DFT results

Q: What does HSE06 give for a Zn-on-Cd substitution (Zn_Cd) in CdSe [Fm-3m] (substitution level 1/16)?
A: The substitution energy is 0.1 eV.

Q: What does vdW-DF-C09 give for the (101) surface of tetragonal CaWO4 (9.5 Å thick) (remark: doubtful: it includes the strain energy of another functional's geometry)?
A: The surface energy is 0.9 J/m2.

Q: What does HSE06+D3 give for a 2D form of MgTe [R-3m] (1L)?
A: The theoretical smallest direct gap is 3.859 eV.
In the lab, bulk MgTe (F-43m) shows a band gap of 3.5 eV (quoted in the Experimental column of Table 1).

Q: What does PBEsol give for TaW6 [R-3]?
A: The density of states within about 0.2 eV of the Fermi level is 0.377 states/eV per atom, the shear modulus (Hill average) is 145.8 GPa, the Young's modulus (Hill average) is 377.7 GPa, the elastic constant C11 is 498.4 GPa, the elastic constant C12 is 208.1 GPa and the elastic constant C13 is 218.3 GPa.

Task: estimate the HSEsol result for a neutral Zr vacancy (site 2 of 3) in Hf3Zr3Ti2N8 [Cm] (48-atom cell).
Answer: density of states within about 0.4 eV of the Fermi level 0.251 states/eV per atom

Task: estimate the HSE06 result for Ti5MoMn6 [Immm] (remark: doubtful: it includes the strain energy of another functional's geometry).
Answer: formation energy 0.6 eV/atom

Task: estimate the EAM (force field) result for the (100) surface of Mo5Ag [P2/m] (8.0 Å thick).
Answer: surface energy 2.4 J/m2

Q: What does MACE-MPA-0 (machine-learned potential) give for YCuP [I4_1md]?
A: The bulk modulus is 107 GPa.

Q: What does r²SCAN give for the (11-20) surface of In5NAs3Sb [R3m] (6.3 Å thick)?
A: The mean distance to the nearest neighbour is 2.502 Å, the distance between the film's outermost nuclei is 5.303 Å and the shortest distance between two atoms is 2.084 Å.

Task: estimate the HISS result for MnIn2SnO6 [R-3] (remark: not the ground state).
Answer: largest spin moment on one atom 4.489 μB

Q: What does r²SCAN give for the (101) surface of Co2PtNi2Al5 [P4/mmm] (8.3 Å thick)?
A: The magnetic moment is 0.2 μB/atom.

Q: What does r2SCAN+D3(BJ) give for a Hg-on-In substitution (Hg_In) (site 1 of 4) in ordered In0.5Ga0.5Se0.875Te0.125 [Pm] (substitution level 1/8)?
A: The lattice constant a is 6.838 Å, the lattice constant b is 3.943 Å, the lattice constant c is 16.38 Å, the mean distance from the doped site to its 4 nearest neighbours is 2.662 Å and the change in volume per atom is -0.840 %.

Q: What does r2SCAN+SOC give for the (001) surface of Zr3NbN3 [Cmcm] (6.9 Å thick)?
A: The work function is 3.0 eV.

Q: What does HSE06 give for the (110) surface of Au3Cu2 [I4/mmm] (6.0 Å thick)?
A: The density of states within about 0.2 eV of the Fermi level is 0.248 states/eV per atom.

Q: What does LDA give for a 2D form of CdBr2 [R-3m] (number of layers: 2)?
A: The electron effective mass is 0.28 m_e.

Task: estimate the HSE06 result for the (10-10) surface of BaMgAu2 [R-3m] (8.1 Å thick).
Answer: density of states within about 0.2 eV of the Fermi level 0.410 states/eV per atom

Q: What does HSE06 give for Au substituting for Pd (next to 3 Al and 8 Mg) in Mg4Pd2GaAl [P-6m2] (1 in 8) (remark: doubtful)?
A: The density of states within about 0.4 eV of the Fermi level is 0.218 states/eV per atom.

Q: What does PBEsol give for BaSr3Cu2As2O2 [Pm] (remark: doubtful)?
A: The static dielectric constant is 21.

Q: What does r²SCAN give for the (010) surface of Mg2AgInS4 [Cm] (10.1 Å thick)?
A: The electron affinity is 4.1 eV.

Q: What does r²SCAN give for a vanadium-on-Ag substitution in AgAlO2 [P6_3/mmc] (substitution level 1/8)?
A: The lattice constant a is 2.880 Å, the lattice constant c is 12.25 Å, the mean distance from the doped site to its 2 nearest neighbours is 2.016 Å and the change in volume per atom is -0.098 %.

Q: What does MS-B86bl give for a Hf-on-Cu substitution (Hf_Cu) in beta-CuCNS [P6_3mc] (substitution level 1/8)?
A: The net spin moment of the cell is 3 μB and the largest spin moment on one atom is 1.168 μB.

Q: What does GW (G0W0@r2SCAN) give for BeZnTe2 [Cm]?
A: The theoretical band gap is 2.8 eV.

Task: estimate the AM05 result for a (001)-oriented film of PtPd8Sn2 (~12 Å thick, indexed on the ordered crystal's axes).
Answer: work function 4.7 eV

Task: estimate the AK13 result for Mg2PN3 [Cmc21].
Answer: theoretical widest gap near the Fermi level 5.392 eV and theoretical gap between filled and empty levels 5.392 eV
When it is measured, the band gap is 5.0 eV (powder, diffuse reflectance).